Cd4ScZr3 (No. 107) / rVV10 / average volume per atom: 22.6 Å³ per atom
Ge4SSeTe2 (No. 166), 1.5 GPa / PET-MAD-S 1.6 (machine-learned potential) / average volume per atom: 23.3 Å³ per atom
Zr2Hf (No. 191), (0001) plane strained biaxially by -1% / SevenNet-l3i5 (machine-learned potential) / average volume per atom: 22.3 Å³ per atom
Ru2ZrSc (No. 225) / r²SCAN / average volume per atom: 16.8 Å³ per atom
Ga5InN3As3 (No. 156) / PET-MAD-S 1.6 (machine-learned potential) / average volume per atom: 17.3 Å³ per atom
RuHf4 (No. 87) / HSE06 / average volume per atom: 20.3 Å³ per atom
chalcopyrite InCuSe2 (No. 122) / LDA / average volume per atom: 23.2 Å³ per atom; vs experiment: volume = 24.26 Å³/atom (diffraction)
Cd3Zn5S6Se2 (P3m1) / Stillinger-Weber (force field) / average volume per atom: 22.3 Å³ per atom
Y2TeS (No. 166) / MS0 / average volume per atom: 25.1 Å³ per atom
InZn2AgSe4 (No. 121), (001) plane strained biaxially by -1.5% / SCAN0 / average volume per atom: 24.6 Å³ per atom
GaV4C2As (No. 187) / optB88-vdW / average volume per atom: 12.0 Å³ per atom
GeSi3 (No. 51), uniaxial strain ∥ [100]: +2% / Tersoff (force field) / average volume per atom: 20.9 Å³ per atom
MgSc2GeO6 (P-3m1) / LDA / average volume per atom: 11.3 Å³ per atom
CuAuSrGe2 (No. 119) / PET-OMat-S (machine-learned potential) / average volume per atom: 20.6 Å³ per atom
KRbH2I4 (No. 23) / optB88-vdW / average volume per atom: 35.7 Å³ per atom
ThCr2Si2-type Co2LaSi2 / r²SCAN / average volume per atom: 16.0 Å³ per atom; vs experiment: volume = 16.27 Å³/atom (diffraction)